Simulation summary

When BaAcTe$_{2}$ (R-3m) is calculated with r²SCAN+rVV10, the volume is 39.6 Å³/atom. We ran r2SCAN on CaYNi2O4 (P4/mmm) and found that its volume is 11.4 Å³/atom. When TlHCO$_{2}$ (C2/c) is calculated with r2SCAN, the volume is 17.0 Å³/atom. We ran r2SCAN on K2Dy4Cu4S9 (C2/m) and found that its volume is 21.1 Å³/atom. In the lab, it shows a volume of 21.20 Å³/atom (diffraction). When Ti$_{5}$AlC$_{3}$H (R3m) is calculated with r²SCAN+rVV10, the volume is 11.7 Å³/atom. When TiTaRu$_{2}$ (Fm-3m) is calculated with r2SCAN, the volume is 15.1 Å³/atom. When SrAuAl (P2$_{1}$3) is calculated with r2SCAN, the volume is 26.5 Å³/atom. When PbP$_{2}$O$_{6}$ (P2$_{1}$/c) is calculated with r2SCAN, the volume is 14.2 Å³/atom. In the lab, it shows a volume of 13.91 Å³/atom (diffraction). When La$_{3}$Pt$_{4}$Zn$_{4}$ (Immm) is calculated with r2SCAN, the volume is 20.4 Å³/atom. When Nb$_{4}$C$_{3}$H (Pm-3m) is calculated with r2SCAN, the volume is 11.0 Å³/atom. We ran HSE06 on NaYO$_{2}$ (P6$_{3}$/mmc) and found that its volume is 14.0 Å³/atom. In the lab, NaYO2 (C2/c) shows a volume of 13.62 Å³/atom (diffraction). We ran r2SCAN on CaRh$_{2}$Si$_{2}$ (I4/mmm) and found that its volume is 16.6 Å³/atom. When CuP$_{2}$ (P2$_{1}$/c) is calculated with r2SCAN, the volume is 16.0 Å³/atom. In the lab, it shows a volume of 16.14 Å³/atom (diffraction). When Lu$_{2}$CdS$_{4}$ (Fd-3m) is calculated with r²SCAN+rVV10, the volume is 23.9 Å³/atom. Experimentally, Lu2CdS4 (Fd-3m) has a volume of 23.41 Å³/atom (diffraction). We ran r2SCAN on SrLaNi4P4 (Cmmm) and found that its volume is 16.4 Å³/atom. When RbBiO$_{2}$ (Ima2) is calculated with r2SCAN, the volume is 23.4 Å³/atom. We ran r2SCAN on Rb$_{3}$ScP$_{2}$ (Ibam) and found that its volume is 34.9 Å³/atom. When Sr$_{2}$SF$_{2}$ (P-3m1) is calculated with optB86b-vdW, the volume is 20.5 Å³/atom. When LiTi$_{2}$S$_{4}$ (C2/m) is calculated with r2SCAN, the volume is 18.0 Å³/atom. We ran r2SCAN on YCu3Al2 (Cmmm) and found that its volume is 15.7 Å³/atom. When MgAl$_{2}$Ge$_{2}$ (P-3m1) is calculated with PBEsol, the volume is 19.5 Å³/atom. When Ra2LaI2Br5 (P21/m) is calculated with r²SCAN+rVV10, the volume is 36.8 Å³/atom. We ran r2SCAN on LaOsPO (P4/nmm) and found that its volume is 17.5 Å³/atom. We ran r2SCAN on ScVC$_{2}$ (R-3m) and found that its volume is 10.4 Å³/atom. We ran r²SCAN+rVV10 on SrAsBr (P2$_{1}$/m) and found that its volume is 27.3 Å³/atom. We ran vdW-DF3-opt2 on AlTe (P63/mmc) and found that its volume is 31.1 Å³/atom. When double perovskite Ba$_{2}$CaTeO$_{6}$ is calculated with r2SCAN, the volume is 14.9 Å³/atom. We ran r²SCAN+rVV10 on ScB (P6$_{3}$/mmc) and found that its volume is 13.7 Å³/atom. We ran r2SCAN on LiAuS (Fddd) and found that its volume is 19.1 Å³/atom. As measured, LiAuS (Fddd) has a volume of 18.69 Å³/atom (153 K, diffraction). We ran r2SCAN on Zr$_{2}$B$_{2}$C (R-3m) and found that its volume is 11.4 Å³/atom. We ran r2SCAN on K$_{2}$GeO$_{2}$S (C2/m) and found that its volume is 21.6 Å³/atom. We ran r2SCAN on Cs$_{2}$RbLuF$_{6}$ (P2$_{1}$/c) and found that its volume is 21.8 Å³/atom.